First-principles data

| Compound | Symmetry | System | Theory | Remark | Result | experiment |
|---|---|---|---|---|---|---|
| Ag2Cu7 | P-31m | - | mBEEF | - | density of states within about 0.2 eV of the Fermi energy 0.274 states/eV per atom | - |
| LaLuO3 | P3m1 | +1.6% biaxial strain parallel to (11-20), zero out-of-plane strain | GGA-PBEsol | - | energy relative to the unstrained structure 5.527 meV atom⁻¹; mean in-plane stress σ_∥ (positive = tensile) 4.092 GPa | - |
| NaIO3 | Pm-3m | - | GGA-PBEsol | - | V/N 13.9 Å^3/atom | NaIO3 (Pna21): volume = 14.94 Å³/atom (diffraction) |
| Pd2AuAgSn4 | P-3m1 | - | MACE-MPA-0 (machine-learned potential) | without LO-TO splitting | highest-frequency Γ mode without LO–TO splitting 174 cm⁻¹ | - |
| LaY2O4 | Cmcm | cell parameters taken from LaSc2O4 | r²SCAN | - | elastic-constant Debye temperature T_D 499.7 K | - |
| RbCuAg2Se2 | C2/m | - | GGA-PBEsol | - | total (electronic + ionic) dielectric constant 7.9 | - |
| Sc2IrNi2Pt | P-1 | - | HSE06 | - | calculated energy band gap 0.00 eV | - |
| VSe | Cmcm | - | PET-OMat-S (machine-learned potential) | doubtful: it relaxed to a cell whose proportions differ from the given one's by over 8% | V/N 17.9 Å^3/atom | VSe (P63/mmc): volume = 16.59 Å³/atom (diffraction) |
| Y6N5F | C2/m | -1% biaxial strain parallel to (001) | optB88-vdW | - | density of states within about 0.4 eV of the Fermi energy 0.206 states/eV per atom | - |
| MgSnCl6 | R-3 | - | PBEsol+D3 | - | stiffness matrix element C13 26.03 GPa; stiffness matrix element C33 69.62 GPa; stiffness matrix element C44 26.35 GPa; Poisson's ratio (Hill) 0.255; polycrystalline longitudinal sound velocity 4.556 km s⁻¹; isotropic aggregate V_S 2.614 km s⁻¹ | - |
| Ca3BiClBr2 | P4/mmm | - | HLE16 | - | CBM effective mass 0.64 m₀ | - |
| Pb3Zn3Se5Te | P3m1 | - | HSE06 | - | V/N 31.3 Å^3/atom | - |
| Sc2MnCuGa4 | Amm2 | - | PBEsol+DMFT | - | largest persistent d-electron local moment in the paramagnet 2.438 Bohr magnetons; largest instantaneous d-shell moment m_inst 2.888 Bohr magnetons | - |
| MnPt7Si2 | I4/mmm | -3% uniaxial strain along [001] | GGA-PBEsol | - | unit-cell edge length a 3.973 Å; c 18.87 Å; ρ_calc 16.46 g/cm3; average nearest-neighbor distance 2.490 Å; minimum first-shell coordination distance d_min of Mn 2.752 Å; longest Mn–X distance (X = first-shell neighbor) 2.809 Å | - |
| cristobalite-type GeO2 | P41212 | uniaxially strained by -1.6% along [110] | evGW0@r2SCAN | - | calculated energy band gap 6.71 eV | unstrained GeO2 (rutile, P42/mnm): band gap = 4.6 eV |
| Mo2Al3 | I4/mmm | - | MACE-MPA-0 (machine-learned potential) | - | lowest ω_opt(Γ) (< 0 if imaginary) 121.9 cm⁻¹ | - |
| RuPtCuAl6 | P4mm | - | MACE-MPA-0 (machine-learned potential) | - | V/N 17.0 Å^3/atom | - |
| RuCoNi2Si8 | R-3m | uniaxially strained by -3% along [1-100] | GFN1-xTB (tight binding) | - | V/N 14.9 Å^3/atom | - |
| YbFe2Ge2 | I4/mmm | spins alternating (001) planes | GGA-PBEsol | - | largest local magnetic moment (spin contribution) 1.157 Bohr magnetons; energy relative to the ferromagnetically initialized state 4.68 meV per Fe atom | - |
| Hf4CoP | P4/mcc | uniaxially strained by -2.25% along [001] | r²SCAN | doubtful | energy relative to the unstrained structure 5.745 meV atom⁻¹ | - |
| TiPt2S3Se3 | P3m1 | +0.8% biaxial strain in the (0001) plane | r2SCAN+D3(BJ) | - | energy relative to the unstrained structure 1.393 meV atom⁻¹; mean in-plane stress σ_∥ (positive = tensile) 1.371 GPa | - |
| CuNCO | P21/m | +1.5% biaxial strain in the (001) plane | rev-vdW-DF2 | - | calculated energy band gap 2.96 eV | - |
| PtCuAsO | P4/nmm | - | GGA-PBEsol | - | V/N 16.4 Å^3/atom | - |
| Ca5Cd4Sn | P4/mmm | - | LDA | - | density of states within about 0.2 eV of the Fermi energy 0.648 states/eV per atom | - |
| Ta2NbRe4 | C2/m | - | vdW-DF2 | - | enthalpy of formation -0.19 eV/atom | - |
| InBi | P4/nmm | uniaxially strained by +2% along [110] | r2SCAN+rVV10 | doubtful: the k-mesh, or the interpolation on it, may be too coarse | density of states within about 0.2 eV of the Fermi energy 0.232 states/eV per atom; mean magnitude of the group velocity on the Fermi surface 6.146 10⁵ m/s | - |
| HfIr5Al4 | P4/mmm | uniaxially strained by +0.75% along [001] | LDA | - | calculated energy band gap 0.00 eV | - |
| Ta4Rh | I4/m | -1.5% biaxial strain parallel to (001) | r²SCAN | - | calculated energy band gap 0.00 eV | - |
| Ir3Zn4 | R-3m | - | r²SCAN | - | unit-cell edge length a 4.237 Å; c 19.99 Å; ρ_calc 13.44 g/cm3; average nearest-neighbor distance 2.510 Å | - |
| C26H12Se8 | P-1 | - | HSE12 | - | calculated energy band gap 2.37 eV | - |
| WMoSSe3 | C2/m | - | GFN1-xTB (tight binding) | - | calculated energy band gap 1.63 eV | - |
| C2H6Mg | P21/c | - | HSE06+D3 | - | calculated minimum vertical band gap 4.894 eV | - |